Computed values

Crystal  Space group  Case  observed  Functional  Remark  Result
Cr$_{2}$AlB  P6$_{3}$/mmc, No. 194  -1.6% [11$\bar{2}$0] uniaxial strain  -  DFT (r2SCAN)  -  lowest optical-branch frequency at the BZ center (negative for an imaginary mode) 117.8 cm-1
B1 TiC  -  +1.5% [001] uniaxial strain  unstrained TiC (Fm-3m): volume = 10.13 Å³/atom (diffraction)  TM  -  atomic volume 10.2 Å³/atom
AgBiF$_{4}$  I4$_{1}$/amd, No. 141  +0.8% equibiaxial strain in (001)  -  PET-MAD-S 1.6 (machine-learned potential)  -  atomic volume 15.3 Å³/atom
MoGeO$_{2}$  R$\bar{3}$m, No. 166  -3% [11$\bar{2}$0] uniaxial strain  -  DFT (r2SCAN)  doubtful  E(ε) − E(0) 6.782 meV per atom
Ca2AlNbO6  Fm-3m  -  Ca(Al0.5Nb0.5)O3 (alloy, perovskite, P21/c): static permittivity = 25 (ceramic, microwave frequency)  r²SCAN+D3(BJ)-ATM  -  static dielectric constant κ 110.5
delta′-NbN  P63/mmc  at 5 GPa  NbN (P63/mmc) at ambient pressure: volume = 10.55 Å³/atom (diffraction)  DFT (r2SCAN)  -  atomic volume 10.5 Å³/atom
Rb$_{2}$CuAgZn$_{2}$Se$_{4}$  C2/m, No. 12  -  -  DFT (LDA)  doubtful: it includes the strain energy of another functional's geometry  ΔE$_{f}$ -0.62 eV/atom
Cu$_{2}$CdI$_{4}$  P$\bar{4}$2m, No. 111  -  -  DFT-PBEsol  -  bulk modulus K 24 GPa
La$_{3}$SbBiAs  C2/c, No. 15  -  -  HISS  -  atomic volume 33.7 Å³/atom
triclinic CuWO$_{4}$  -  -  volume = 11.10 Å³/atom (diffraction)  DFT (r2SCAN)  not the ground state  atomic volume 11.1 Å³/atom
Sr2PdGe  Amm2  -  -  DFT-PBEsol  -  resistivity ρ at 300 K 59.6 μΩ·cm
Ca$_{3}$SeC$_{3}$  P$\bar{6}$m2, No. 187  -  -  SevenNet-l3i5 (machine-learned potential)  -  atomic volume 19.2 Å³/atom